| Formula | Space group | Case | experiment | Theory | Remark | Result |
|---|---|---|---|---|---|---|
| hexagonal ReMo2WS8 | P-6m2 | +1% axial strain in the [11-20] direction | - | GFN1-xTB (tight binding) | - | volume 17.5 Å^3/atom |
| Mo$_3$Mn$_3$IrAu | Pm | - | - | GGA-PBE | - | DOS within ~0.2 eV of E$_F$ 1.061 states/eV per atom |
| NbO$_2$ | Pa$\bar{3}$ | - | NbO2 (I41/a): volume = 11.72 Å³/atom (diffraction) | MACE-MPA-0 (machine-learned potential) | - | volume 11.2 Å^3/atom |
| Na3TlNi4F12 | Amm2 | - | - | r²SCAN | - | maximum local spin moment 1.740 μB |
| BN | P63/mmc | +2% biaxial strain in the (0001) plane, other dimensions held | unstrained BN (h-BN, P63/mmc): band gap = 5.9 eV (approximate) | PBE0@PBE | - | calculated band gap 5.41 eV |
| fluorite ZrO$_2$ | - | - | ZrO2 (monoclinic, P21/c): smallest direct gap = 5.3 eV (electron energy loss spectroscopy) | GW (G0W0 from PBE) | - | calculated direct band gap 5.194 eV |
| TiGeSiO$_6$ | P2 | (001)-plane biaxial strain: -3%, cell clamped out of plane | - | r²SCAN | doubtful | CBM effective mass 4.01 m0 |
| Si$_2$CGe | Cm | - | - | GGA-PBE | doubtful: it includes the strain energy of another functional's geometry | E$_f$ 0.22 eV atom⁻¹ |
| ordered TiS$_{0.5}$SeTe$_{0.5}$ | P3m1 | - | - | r²SCAN+D3(BJ) | - | E$_f$ -1.12 eV atom⁻¹ |
| Ga$_2$AlNSb$_2$ | I$\bar{4}$m2 | with the lattice vectors of Ga$_2$AlNAs$_2$ | - | GGA-PBE | - | calculated band gap 0.00 eV |
| ordered K$_{0.5}$Rb$_{0.5}$AuO$_2$ | Amm2 | (001) biaxial strain, ε = -1% | - | GGA-PBEsol | - | volume 20.3 Å^3/atom |
| AuZn | P6$_3$/mmc | - | AuZn (Pm-3m): volume = 15.58 Å³/atom (diffraction) | SevenNet-l3i5 (machine-learned potential) | - | volume 19.3 Å^3/atom |